{"compound": "hexagonal ordered MgCl₁.₅Br₀.₅", "space_group": "P6̄m2, #187", "system": "(112̄0)-oriented surface, d_slab = 10.8 Å", "method": "revTPSS", "computed smallest valence-to-conduction band gap at the same k-point [eV]": 3.461}
{"compound": "hexagonal Nb₅TaAs₆", "space_group": "P6̄m2, #187", "system": "V_Nb⁰ (site 2 of 3), 36-atom simulation cell", "method": "DFT (PBEsol)", "electronic DOS in a window of about ±0.4 eV centered on the Fermi energy [states/eV per atom]": 0.544}
{"compound": "Mo3TlSe3", "space_group": "P63/m", "system": "(0001) surface, 8.9 Å film", "method": "DFT (PBEsol)", "computed band gap [eV]": 0.00, "experiment": "bulk Mo3TlSe3 (P63/m): band gap 0 eV (a metal, no gap)"}
{"compound": "tetragonal Al₄Co", "space_group": "I4/m, #87", "system": "(001)-oriented surface, d_slab = 5.7 Å", "method": "DFT (PBEsol)", "surface energy per unit area [J/m^2]": 1.40}
{"compound": "HfSiC2", "system": "(11-20) film, about 10 Å thick (on the ordered crystal's own axes), with V for the outermost Hf", "method": "DFT (PBEsol)", "magnetic moment [μB per atom]": 0.08}
{"compound": "PtNiGe2", "space_group": "Pmn21", "system": "(100) surface, 3.6 Å film", "method": "rev-vdW-DF2", "electronic DOS in a window of about ±0.4 eV centered on the Fermi energy [states/eV per atom]": 0.513}
{"compound": "cubic EuTe (europium monotelluride)", "space_group": "Fm3̄m, #225", "method": "DFT (PBE)", "magnetic moment [μB per atom]": 3.50}
{"compound": "alpha-cristobalite silicon(IV) oxide", "space_group": "P4₁2₁2, #92", "method": "DFT (PBEsol)", "volume per atom [Å³ per atom]": 14.7, "experiment": "volume 14.40 Å³/atom (338 K, diffraction)"}
{"compound": "iridarsenite (iridium diarsenide)", "system": "(001)-oriented surface, d_slab = 5.7 Å", "method": "DFT (PBE)", "IP [eV]": 4.78}
{"compound": "orthorhombic MoTa", "space_group": "Cmmm, #65", "system": "(100)-oriented surface, d_slab = 11.3 Å", "method": "DFT (PBE)", "⟨dNN⟩ [Å]": 2.700, "vertical distance between the film's topmost and bottommost nuclei [Å]": 9.565, "minimum interatomic distance [Å]": 2.628}
{"compound": "IrWO5", "space_group": "Amm2", "method": "DFT (PBE)", "cell length a [Å]": 3.790, "length of lattice vector b [Å]": 3.947, "c-axis length [Å]": 12.45, "crystal density [g/cm3]": 8.133, "⟨dNN⟩ [Å]": 1.901, "minimum interatomic distance [Å]": 1.795}
{"compound": "monoclinic Sn₂Si₄C₅Ge", "space_group": "Pm, #6", "system": "Liᵢ⁰, 24-atom simulation cell", "method": "DFT (r2SCAN)", "electronic DOS in a window of about ±0.4 eV centered on the Fermi energy [states/eV per atom]": 0.102}
{"compound": "TaWGe2Si2", "space_group": "C2/m", "system": "(100) surface, 12.3 Å film", "method": "DFT (PBE)", "⟨dNN⟩ [Å]": 2.643, "vertical distance between the film's topmost and bottommost nuclei [Å]": 11.01, "minimum interatomic distance [Å]": 2.548}
{"compound": "SnHfTi2O8", "space_group": "P3m1", "method": "DFT (PBE)", "remark": "doubtful", "electron effective mass [m0]": 3.94}
{"compound": "tetragonal ZnBiHf", "space_group": "P4/mmm, #123", "system": "(110)-oriented surface, d_slab = 6.8 Å", "method": "DFT (PBE)", "remark": "doubtful: it includes the strain energy of another functional's geometry", "surface energy per unit area [J/m^2]": 0.83}
{"compound": "orthorhombic ordered Hf₀.₅Ti₀.₅Si₂", "space_group": "F222, #22", "system": "(110)-oriented surface, d_slab = 4.2 Å", "method": "DFT (PBEsol)", "surface energy per unit area [J/m^2]": 2.14}